First-principles data

Within r2SCAN+rVV10, triclinic Ag1 Au1 H2 O2 [P1] is found to have a formation energy of -0.6 eV/atom.
Within DFT-r2SCAN, Zr2CN [R-3m] is found to have a net spin moment of 0.0 Bohr magnetons per atom.
Within r2SCAN+rVV10, monoclinic Co1 Cu1 In2 Se5 [P21/c] is found to have a formation energy of -0.4 eV/atom.
Within DFT-r2SCAN, orthorhombic calcium carbonate [P212121] is found to have a rigidity modulus of 54 GPa and a Young's modulus E of 139 GPa. Measurements on CaCO3 (R-3c) find a shear modulus of 32 GPa (295 K, Voigt-Reuss-Hill average of measured elastic constants). Measurements on CaCO3 (calcite, R-3c) find a Young's modulus of 84.3 GPa.
SrSc2TiS6 [C2/m] was studied in DFT-r2SCAN, where its mass density equals 2.87 g/cm^3, its energy above the lowest-energy combination of other phases equals 13 meV/atom and its E_coh equals 5.28 eV/atom.
monoclinic Cr1 Ge1 H1 O4 [Cc] was studied in DFT-r2SCAN, where its volume equals 9 Å³/atom.
Within r2SCAN+U, CuBO3 [R-3c] is found to have a max. AM spin splitting of 0.30 eV, a mean altermagnetic band splitting of 0.047 eV and an altermagnetic (AM) stabilisation energy ΔE = min(E_non-AM) − min(EAM) of 59.2 meV per magnetic atom.
cubic Cs4 I3 Si1 [I-43m] was studied in SCAN, where its mass density equals 3.60 g/cm^3.
Within DFT-r2SCAN, monoclinic Cs1 Rb1 Si4 Sr1 [P21] is found to have a calculated bandgap energy of 1.6 eV.
Within r2SCAN+DMFT at 600 K with a fixed double counting, hexagonal As2 Be1 Mn6 Nb6 Si3 [P-6] is found to have a minimum of the magnetic-ion character at the VBM and at the CBM (DMFT, 0 if gapless or if the gap is set by a wide band) of 0.00 %.
monoclinic As2 Ge1 Sr5 [C2/c] was studied in DFT-r2SCAN, where its volume equals 34 Å³/atom.
Within r2SCAN+rVV10, monoclinic Bi1 La1 O2 [P21/m] is found to have a volume of 21 Å³/atom.
tetragonal Ir1 O4 Os1 [I41md] was studied in DFT-r2SCAN, where its volume equals 11 Å³/atom.
orthorhombic B1 Ce1 N1 [Cmcm] (NSP calculation) was studied in DFT-r2SCAN, where its volume equals 13 Å³/atom.
Within DFT-r2SCAN, TmB13C [Ima2] is found to have a formation energy of -0.3 eV/atom.
La2SI2 [R-3m] was studied in rev-vdW-DF2, where its volume equals 34 Å³/atom.
Within DFT-HSE06, orthorhombic Co1 Ga2 O6 Pt1 [Pnnm] is found to have a calculated smallest direct gap of 2.76 eV and a mass density of 7.69 g/cm^3.
Within DFT-r2SCAN, tetragonal Hf1 V1 Zn2 [P4/nmm] is found to have a mass density of 9.47 g/cm^3, an energy above the lowest-energy combination of other phases of 112 meV/atom, an E_coh of 3.60 eV/atom and a density of states at the Fermi level of 0.53 per eV per atom.
tetragonal cobalt monoboride [I41/amd] was studied in DFT-r2SCAN, where its K0 equals 309 GPa.
epsilon-titanium monoxide was studied in DFT-r2SCAN, where its net spin moment equals 0.0 Bohr magnetons per atom.
trigonal B1 F6 P1 [P3] was studied in r2SCAN+rVV10, where its net spin moment equals 0.0 Bohr magnetons per atom.
Within r2SCAN+U, monoclinic O3 Ti1 Zr1 [Cc] is found to have a volume of 12 Å³/atom.
triclinic Al1 B1 O5 V1 [P-1] was studied in r2SCAN+U, where its mass density equals 4.04 g/cm^3 and its energy above the lowest-energy combination of other phases equals 10 meV/atom.
Within r2SCAN+rVV10, orthorhombic N1 O7 Ti1 V1 [Pmmn] is found to have a formation energy of -2.0 eV/atom.